Relaxed structures from a DFT study of Ti on Li's site in LiNbO3 (R3c)

They can include metastable forms and reference structures, such as a clean host or a free molecule. Learned potentials proposed many of the starting structures, and made any amorphous part.

A periodic cell (Li15Nb16O48Ti, charge +1), relaxed in HSE06 with forces of up to 0.14 eV/Å left:
80
Lattice="-5.1376 -8.8986 0 -10.2753 0 0 -5.1376 -2.9662 -9.2559" pbc="T T T"
Li -10.228 -2.973 -9.232
Ti -5.267 -2.942 -9.08
Nb -17.894 -10.39 -8.579
Nb -12.787 -10.331 -8.62
Nb -15.418 -6.035 -8.541
Nb -10.281 -5.959 -8.523
O -9.409 -10.672 -7.779
O -9.27 -7.268 -7.659
O -11.924 -6.192 -7.672
O -6.775 -6.191 -7.66
O -14.792 -4.431 -7.709
O -11.874 -2.819 -7.661
O -14.519 -10.705 -7.642
O -17.372 -8.903 -7.636
O -12.152 -8.881 -7.649
O -14.414 -7.288 -7.645
O -9.649 -4.465 -7.636
O -6.66 -2.901 -7.599
Li -10.241 -8.933 -6.966
Li -12.826 -4.467 -6.952
Li -7.723 -4.484 -6.954
Li -15.375 -8.971 -6.922
Nb -10.207 -2.912 -6.265
Nb -12.824 -7.442 -6.216
Nb -7.715 -7.426 -6.203
Nb -5.18 -3.01 -6.148
O -13.839 -8.754 -5.361
O -13.464 -5.925 -5.365
O -13.77 -3.182 -5.355
O -10.918 -10.379 -5.307
O -16.042 -10.346 -5.345
O -8.724 -8.75 -5.345
O -11.194 -7.655 -5.31
O -16.358 -7.645 -5.339
O -8.347 -5.907 -5.337
O -11.298 -4.29 -5.349
O -6.111 -4.346 -5.268
O -8.631 -3.213 -5.312
Li -17.961 -10.371 -4.687
Li -10.276 -5.906 -4.688
Li -15.366 -5.979 -4.643
Li -7.724 -1.5 -4.632
Nb -12.749 -4.432 -3.979
Nb -15.408 -8.913 -3.915
Nb -10.282 -8.883 -3.903
Nb -7.705 -4.475 -3.889
O -14.76 -7.386 -3.069
O -4.188 -4.697 -3.062
O -11.901 -9.128 -3.011
O -6.767 -9.137 -3.044
O -9.633 -7.403 -2.989
O -11.844 -5.775 -3.05
O -6.729 -5.782 -3.003
O -9.357 -4.7 -3.009
O -7.085 -2.952 -3.004
O -12.185 -2.942 -3.003
O -9.263 -1.326 -3.04
O -4.129 -1.328 -3.011
Li -12.838 -7.403 -2.384
Li -7.64 -7.446 -2.361
Li -10.239 -2.978 -2.355
Li -5.151 -2.976 -2.34
Nb -5.052 -5.851 -1.684
Nb -10.277 -5.924 -1.619
Nb -7.71 -1.512 -1.598
Nb -2.636 -1.492 -1.647
O -6.072 -7.291 -0.802
O -13.597 -8.894 -0.712
O -8.321 -8.87 -0.74
O -11.327 -7.274 -0.733
O -13.762 -6.139 -0.729
O -8.722 -6.121 -0.654
O -10.937 -4.389 -0.73
O -5.756 -4.404 -0.746
O -8.729 -2.816 -0.73
O -3.565 -2.796 -0.717
O -6.098 -1.692 -0.695
O -11.186 -1.591 -0.664
Li -2.594 -4.451 -0.001
Li -7.672 -4.439 -0.016

A periodic cell (Li15Nb16O48Ti, charge +1), relaxed in DD-RSH-CAM with forces of up to 0.19 eV/Å left:
80
Lattice="-5.1376 -8.8986 0 -10.2753 0 0 -5.1376 -2.9662 -9.2559" pbc="T T T"
Li -10.228 -2.978 -9.227
Ti -5.216 -2.979 -9.112
Nb -17.882 -10.387 -8.579
Nb -12.804 -10.32 -8.608
Nb -15.416 -6.048 -8.546
Nb -10.281 -5.958 -8.52
O -9.378 -10.704 -7.785
O -9.26 -7.248 -7.656
O -11.91 -6.206 -7.669
O -6.76 -6.209 -7.66
O -14.803 -4.437 -7.734
O -11.866 -2.805 -7.66
O -14.523 -10.711 -7.633
O -17.385 -8.902 -7.632
O -12.178 -8.874 -7.642
O -14.408 -7.274 -7.648
O -9.671 -4.466 -7.633
O -6.616 -2.876 -7.622
Li -10.246 -8.932 -6.981
Li -12.826 -4.463 -6.952
Li -7.717 -4.464 -6.977
Li -15.374 -8.97 -6.905
Nb -10.212 -2.915 -6.26
Nb -12.828 -7.439 -6.211
Nb -7.714 -7.425 -6.202
Nb -5.19 -3.009 -6.151
O -13.85 -8.733 -5.358
O -13.451 -5.925 -5.365
O -13.79 -3.206 -5.357
O -16.026 -10.351 -5.335
O -10.9 -10.38 -5.312
O -8.732 -8.731 -5.344
O -16.372 -7.663 -5.337
O -11.213 -7.664 -5.304
O -8.33 -5.909 -5.334
O -11.311 -4.265 -5.349
O -6.13 -4.324 -5.274
O -8.648 -3.223 -5.312
Li -17.965 -10.372 -4.691
Li -10.284 -5.894 -4.695
Li -15.368 -5.974 -4.639
Li -7.728 -1.496 -4.635
Nb -12.768 -4.434 -3.971
Nb -15.405 -8.914 -3.913
Nb -10.285 -8.881 -3.903
Nb -7.707 -4.48 -3.892
O -14.788 -7.393 -3.059
O -4.179 -4.72 -3.059
O -11.888 -9.147 -3.011
O -6.754 -9.149 -3.036
O -9.658 -7.402 -2.992
O -11.838 -5.755 -3.042
O -6.728 -5.766 -2.998
O -9.348 -4.707 -3.015
O -7.101 -2.954 -3.006
O -12.218 -2.949 -3.007
O -9.257 -1.307 -3.037
O -4.122 -1.304 -3.01
Li -12.84 -7.402 -2.387
Li -7.633 -7.447 -2.355
Li -10.247 -2.973 -2.362
Li -5.145 -2.984 -2.342
Nb -5.054 -5.871 -1.667
Nb -10.276 -5.92 -1.623
Nb -7.705 -1.522 -1.604
Nb -2.638 -1.49 -1.643
O -6.064 -7.281 -0.777
O -13.571 -8.899 -0.717
O -8.305 -8.873 -0.741
O -11.325 -7.251 -0.733
O -13.774 -6.157 -0.722
O -8.733 -6.125 -0.657
O -10.922 -4.39 -0.731
O -5.733 -4.415 -0.739
O -8.729 -2.797 -0.734
O -3.571 -2.772 -0.708
O -6.104 -1.718 -0.701
O -11.198 -1.604 -0.671
Li -7.666 -4.428 -0.016
Li -2.599 -4.449 -0.005
